Within SevenNet-0 (machine-learned potential), GePb6C6Sn (R3m) is found to have a V/N of 20 Å³ per atom. Co4Ni3 (Cm) was studied in PBEsol, where its V/N equals 10 Å³ per atom. Within r²SCAN+D3(BJ), HgInBr4 (P-1, No. 2) is found to have a V/N of 33 Å³ per atom. Cu3AuMg6 (Amm2) was studied in r2SCAN, where its V/N equals 17 Å³ per atom. Within r2SCAN, Cu3Ni3Sn2 (Pm) (+1.2% biaxial strain in the (010) plane) is found to have a V/N of 13 Å³ per atom. Within r2SCAN, Ca2Ta2O7 (Fd-3m) (-0.5% uniaxial strain along [110]) is found to have a V/N of 13 Å³ per atom. Experiment gives unstrained Ca2Ta2O7 (Fd-3m) a volume of 12.67 Å³/atom (diffraction). Within r²SCAN+rVV10, CePtSi (I41md, No. 109) (at p = 4.5 GPa) is found to have a V/N of 20 Å³ per atom. ZrTiS4 (P2/m, No. 10) was studied in MACE-MPA-0+D3(BJ) (machine-learned potential), where its V/N equals 21 Å³ per atom. Ga2Al2B3As7 (R3m, No. 160) (at p = 10 GPa) was studied in PBEsol, where its V/N equals 17 Å³ per atom. Hf3Zr3GeSi2 (P-62m, No. 189) (+1.5% isotropic strain within the (11-20) plane) was studied in r2SCAN, where its V/N equals 20 Å³ per atom. palmierite-type Ba3Nb2O8 (R-3m, No. 166) was studied in PET-OMat-S+D3(BJ) (machine-learned potential), where its V/N equals 18 Å³ per atom. When it is measured, the volume is 17.29 Å³/atom (diffraction). hafnium germanate (I41/a, No. 88) was studied in r2SCAN, where its V/N equals 10 Å³ per atom. Experiment gives HfGeO4 (I41/a) a volume of 10.34 Å³/atom (diffraction).